DFT results

The (11-20) surface of ilmenite NaBiO3 (R-3) (8.4 Å film) was studied in r2SCAN+rVV10, where its valence band maximum below the vacuum level equals 7.23 eV.
The (111) facet of vacancy-ordered double perovskite rubidium hexachlorotellurate (Fm-3m) (slab thickness = 18.3 Å) was studied in LDA, where its valence band maximum below the vacuum level equals 6.27 eV.
An isolated sheet of PdPtS2Se2 was studied in RPBE, where its valence band maximum below the vacuum level equals 5.11 eV.
Measurements on SnO (P4/nmm) find an ionisation energy of 4.65 eV (film, p-type, measured in air, photoelectron spectroscopy in air). An isolated sheet of alpha-stannous oxide (P4/nmm) (layer number N = 1) was studied in PBE+D3(BJ), where its valence band maximum below the vacuum level equals 5.40 eV.
Within PBEsol, a neutral Se vacancy (next to 1 Bi and 2 Sb) in a sheet of BiSbSe2Te (20-atom cell) (remark: doubtful) is found to have a valence band maximum below the vacuum level of 4.97 eV.
Within HSE06@PBE, a neutral W vacancy in a sheet of WS2 (36-atom cell) is found to have a valence band maximum below the vacuum level of 6.11 eV.
Within PBE, the (001) facet of cubic scandium mononitride (slab thickness = 11.3 Å) is found to have a valence band maximum below the vacuum level of 3.56 eV.
In the lab, Sb2Se3 (orthorhombic, Pbnm setting, Pnma) shows an ionisation energy of 5.13 eV ((100) face, XPS valence band edge and secondary electron cut-off). A sheet of rhombohedral Sb2Se3 (R-3m) (1 layer) was studied in optB88-vdW, where its valence band maximum below the vacuum level equals 5.65 eV.
Within BLYP, the (001) facet of GaN3Sc2 (I4/mmm) (slab thickness = 19.7 Å) is found to have a valence band maximum below the vacuum level of 3.25 eV.
Measurements on ZnO (P63mc) find an ionisation energy of 7.3 eV (n-type, depends on adsorbed gases). The (100) facet of BCT-zinc(II) oxide (slab thickness = 8.3 Å) was studied in PBEsol, where its valence band maximum below the vacuum level equals 5.66 eV.
The (11-20) facet of aluminium oxide (R3m) (slab thickness = 9.1 Å) was studied in PBEsol, where its valence band maximum below the vacuum level equals 6.72 eV.
The (0001) facet of aluminium sulphide (R-3c) (slab thickness = 10.9 Å) was studied in LDA, where its valence band maximum below the vacuum level equals 7.15 eV.